First-principles data

Experimentally, V2O5 (Pmmn) has a volume of 12.65 Å³/atom (diffraction). At the DFT-PBE level, V₂O₅ (space group I4/mmm, no. 139) shows a volume of 15.6 Å³ per atom. According to DFT-PBE, MgSnN₂ (space group P3m1, no. 156) has a volume of 14.5 Å³ per atom. At the DFT-PBEsol level, In2GaAlS6 (space group P-6m2) (at 3 GPa) shows a volume of 20.1 Å³ per atom. According to DFT-PBE, Sc₄In₃N₇ (space group R3m, no. 160) has a volume of 12.2 Å³ per atom.